Simulation summary

Sn3Ge5Si4 (No. 156) by PET-MAD-S 1.6 (machine-learned potential) (remark: without LO-TO splitting) → highest Γ-point phonon frequency 436 cm-1
CdMgSSe (No. 25) by revPBE (remark: without LO-TO splitting) → highest Γ-point phonon frequency 316 cm-1
ScSn2VO6 (P4/mmm) by PET-OMat-S (machine-learned potential) (remark: without LO-TO splitting) → highest Γ-point phonon frequency 721 cm-1
CsCl-type CdLu (No. 221) by MACE-MPA-0 (machine-learned potential) (remark: without LO-TO splitting) → highest Γ-point phonon frequency 84 cm-1
PbLa3 (No. 221) by DFT-PBEsol (remark: without LO-TO splitting) → highest Γ-point phonon frequency 119 cm-1
PdNiGeSi (Pm) by MACE-MPA-0 (machine-learned potential) (remark: without LO-TO splitting) → highest Γ-point phonon frequency 339 cm-1
BTaC2 (No. 160) by DFT-PBE (remark: without LO-TO splitting) → highest Γ-point phonon frequency 796 cm-1
Ga5P4As (No. 82) by DFT-r2SCAN (remark: without LO-TO splitting) → highest Γ-point phonon frequency 389 cm-1
YAlO3 (No. 156) by DFT-PBEsol (remark: without LO-TO splitting) → highest Γ-point phonon frequency 730 cm-1
TiCrCN (No. 123) by PET-OMat-S (machine-learned potential) (remark: not the ground state; without LO-TO splitting) → highest Γ-point phonon frequency 544 cm-1
Hf2TiGeO8 (P2/m), on the lattice of Hf2SnGeO8 by DFT-PBEsol (remark: without LO-TO splitting) → highest Γ-point phonon frequency 749 cm-1
tetragonal strontium dicarbide, uniaxially strained by +3% along [110] by DFT-r2SCAN (remark: without LO-TO splitting) → highest Γ-point phonon frequency 1907 cm-1 [experimental value: unstrained SrC2 (I4/mmm): highest zone-centre phonon 1852 cm⁻¹ (Raman)]
Al4As3Sb (No. 25) by DFT-PBE (remark: without LO-TO splitting) → highest Γ-point phonon frequency 362 cm-1
B1 scandium arsenide by r²SCAN+rVV10 (remark: without LO-TO splitting) → highest Γ-point phonon frequency 238 cm-1
AgBiPCl, sheet, -1% biaxial strain in its plane by DFT-r2SCAN (remark: without LO-TO splitting) → highest Γ-point phonon frequency 307 cm-1
ZnSiSe3 (R3c) by MACE-MPA-0 (machine-learned potential) (remark: without LO-TO splitting) → highest Γ-point phonon frequency 329 cm-1
MgCd2SSe2 (No. 119) by SevenNet-l3i5 (machine-learned potential) (remark: without LO-TO splitting) → highest Γ-point phonon frequency 281 cm-1
Cu4LaCe (No. 216) by PET-OMat-S (machine-learned potential) (remark: without LO-TO splitting) → highest Γ-point phonon frequency 176 cm-1
gallium(III) nitride, free-standing 2D crystal by PBEsol+D3 (remark: without LO-TO splitting) → highest Γ-point phonon frequency 774 cm-1
PbSrPBr (No. 25), constrained to the BaPbPBr lattice by DFT-r2SCAN (remark: without LO-TO splitting) → highest Γ-point phonon frequency 268 cm-1
SnSi4C5 (No. 160) by PET-MAD-S 1.6 (machine-learned potential) (remark: without LO-TO splitting) → highest Γ-point phonon frequency 929 cm-1
SnIn (No. 194), -0.5% (11-20) biaxial strain by PBE+D3(BJ) (remark: without LO-TO splitting) → highest Γ-point phonon frequency 124 cm-1
CdLiPO4 (No. 82), -0.8% (110) biaxial strain by DFT-PBE (remark: without LO-TO splitting) → highest Γ-point phonon frequency 970 cm-1
yttrium antimonide (No. 225), constrained to the ScSb lattice by DFT-PBE (remark: without LO-TO splitting) → highest Γ-point phonon frequency 211 cm-1